Simulation summary

At the DFT (PBE) level, WMoS4 [P2/m] shows a density of states within about 0.2 eV of the Fermi energy of 0.345 states/eV per atom.

At the DFT (PBE) level, NaLaTi2O6 [P4/mmm] shows a formation enthalpy of -3.02 eV atom⁻¹.

At the DFT (PBEsol) level, Zn3Cd4SeTe6 [Cm] shows an avg. NN distance at the Zn site (4 neighbors) of 2.630 Å.

At the MACE-MPA-0 (machine-learned potential) level, Ba2BiNbO6 [Amm2] (external pressure of 2.5 GPa) shows an average volume per atom of 16.7 Å3/atom.

According to PET-MAD-S 1.6 (machine-learned potential), LiAgH2 [I41/amd] (remark: doubtful: it relaxed to a cell whose proportions differ from the given one's by over 8%) has a bulk modulus of 48 GPa.

At the DFT (PBEsol) level, GeSi3 [R3m] ((0001) in-plane biaxial strain of -3%) shows a lowest optical phonon frequency at Γ (imaginary shown as negative) of 87.56 1/cm.

At the PBE+U level, Mg2Fe2SiO7 [P-421m] shows a net magnetic moment μ of 0.00 μ_B/atom.

According to PBEsol+U, MnSe [R-3m] has an average volume per atom of 20.4 Å3/atom. Measurements on MnSe (P63mc) find a volume of 24.70 Å³/atom (diffraction).